Calculated properties

PBEsol run on ordered PtNiSi0.5Ge1.5 [No. 6], (010) biaxial strain, ε = +3% finished: calculated band gap = 0.00 eV
HSE06@PBE run on Al1 Ga2 P3 [No. 119], uniaxially strained by +0.5% along [100] finished: calculated band gap = 2.25 eV
PBEsol run on Co1 Ni1 Pt2 Si4 [No. 6] finished: volume = 13.2 Å³/atom
LDA run on Cl1 Hg1 I1 [No. 115] (remark: doubtful: it relaxed to a cell whose proportions differ from the given one's by over 8%) finished: hole mass (harmonic mean over directions) = 0.448 m_e
PBEsol run on Li16Ta2N8O [R-3] finished: lattice constant a = 5.935 Å, lattice constant c = 25.26 Å, density = 3.885 g/cm³, mean distance to the nearest neighbour = 1.997 Å
PET-OMat-S (machine-learned potential) run on Al3 As5 Ga3 P1 [No. 156] finished: volume = 23.2 Å³/atom
PBEsol run on ordered Hf0.25Ti0.75O2 [No. 6], (001) biaxial strain, ε = +1% finished: hole mass (harmonic mean over directions) = 2.946 m_e, energy relative to the unstrained cell = 0.327 meV/atom, mean in-plane stress, positive in tension = 0.468 GPa
PW91 run on Ag1 Co2 Cu2 [No. 166] (remark: doubtful: it includes the strain energy of another functional's geometry) finished: formation energy = 0.18 eV/atom
r2SCAN run on Cl3 Cs1 Cu2 [No. 63], (001) biaxial strain, ε = +1.6% finished: lattice constant a = 9.967 Å, lattice constant b = 12.40 Å, lattice constant c = 5.197 Å, density = 3.787 g/cm³, mean distance to the nearest neighbour = 2.515 Å, shortest distance from Cs to its first shell of neighbours = 3.523 Å [expt.: Cl3 Cs1 Cu2 (Cmcm): a = 9.49, b = 11.88, c = 5.61 Å (diffraction, on the paper's own axes)]
PBE+U run on Fe2 Gd3 Pt5 Sb4 [No. 12] finished: formation energy = -0.69 eV/atom
LDA (VWN) run on Fe1 Ge1 Ni2 [No. 123] (remark: not the ground state) finished: density of states within about 0.2 eV of the Fermi level = 0.857 states/eV per atom, mean Fermi velocity = 1.801 10⁵ m/s, spin polarisation near the Fermi level = -72.07 %, largest spin moment on one atom = 1.953 μB
PBE0@PBE run on InGaAlAs3 [Cm] finished: calculated band gap = 1.62 eV
r2SCAN run on C2 Mo1 Zr1 [No. 123], (001) biaxial strain, ε = +0.75% finished: density of states within about 0.2 eV of the Fermi level = 0.417 states/eV per atom, mean Fermi velocity = 6.454 10⁵ m/s, mean in-plane stress, positive in tension = 4.745 GPa
PBE run on KScSn2O6 [Pmm2] finished: formation energy = -1.98 eV/atom
PBEsol run on B2 RuAl [No. 221], uniaxially strained by -3% along [001] finished: volume = 13.0 Å³/atom [expt.: unstrained RuAl (Pm-3m): volume 13.39 Å³/atom (diffraction)]
GLLB-SC run on Cd1 O3 Zn2 [No. 8], uniaxially strained by +1.5% along [100] finished: calculated smallest direct gap = 1.533 eV
PBEsol run on Rh3 Si2 [No. 164] finished: lowest optical phonon at the zone centre (negative if imaginary) = 175.4 cm⁻¹
LDA run on H1 I1 La2 Se2 [No. 25], (100) biaxial strain, ε∥ = +2%, ε⊥ = 0 finished: calculated smallest direct gap = 0.502 eV
PBEsol run on ordered Sn0.5Si0.25Ge0.25Se2 [No. 2], under 4 GPa pressure finished: calculated band gap = 0.00 eV
PW91 run on Pt4GeSi [P-6m2] finished: density of states within about 0.2 eV of the Fermi level = 0.452 states/eV per atom
PET-OMat-S (machine-learned potential) run on Li2 Mg4 Ni1 Pt1 [No. 166] finished: shear modulus (Hill average) = 31.49 GPa, Young's modulus (Hill average) = 80.71 GPa, elastic constant C11 = 113.2 GPa, elastic constant C12 = 41.65 GPa, elastic constant C13 = 30.47 GPa, elastic constant C33 = 122.7 GPa
AM05 run on ordered Si0.5Ge0.5 [No. 156] finished: lowest optical phonon at the zone centre (negative if imaginary) = 63.68 cm⁻¹
PBEsol+D3 run on ordered Ge0.5Si0.5O2 [No. 65], under 1.5 GPa pressure finished: volume = 8.6 Å³/atom
RPBE run on S4 Ta1 Ti1, two-dimensional structure finished: magnetic moment = 0.12 μB/atom
LDA run on TiWSiGe [Pmm2] finished: density of states within about 0.2 eV of the Fermi level = 0.431 states/eV per atom
PET-OMat-S (machine-learned potential) run on ordered In0.5Ga0.5Se0.5Te0.5 [No. 8] finished: volume = 26.8 Å³/atom
LDA run on TiSi3O8 [Cmmm], -0.8% biaxial strain in the (100) plane finished: electron effective mass = 1.70 m_e
HSE06@PBE run on O2 Si1 [No. 15] finished: calculated smallest direct gap = 7.404 eV [expt.: O2 Si1 (P42/mnm): optical gap 8.75 eV (single crystal, 290 K, optical absorption threshold)]
PBEsol run on Fe1 O6 Sr2 V1 [No. 123], under 4 GPa pressure finished: lattice constant a = 3.787 Å, lattice constant c = 7.533 Å, density = 5.810 g/cm³, mean distance to the nearest neighbour = 2.024 Å, shortest distance from V to its first shell of neighbours = 1.841 Å, longest distance from V to its first shell of neighbours = 1.894 Å
HSE06@PBE run on Cd1 F2 [No. 180] finished: calculated band gap = 5.77 eV [expt.: Cd1 F2 (Fm-3m): band gap 8.0 eV (approximate value)]
PBEsol run on ordered In0.5Ga0.5Sb [No. 156] (remark: doubtful) finished: elastic constant C44 = 19.67 GPa, Poisson's ratio (Hill average) = 0.275, Vickers hardness (empirical estimate) = 3.684 GPa, longitudinal speed of sound in a polycrystal = 3.735 km/s, transverse speed of sound in a polycrystal = 2.082 km/s, elastic Debye temperature = 218.4 K
PBE run on Ag1 Mg1 Sc1 Tl1 [No. 216] finished: formation energy = -0.25 eV/atom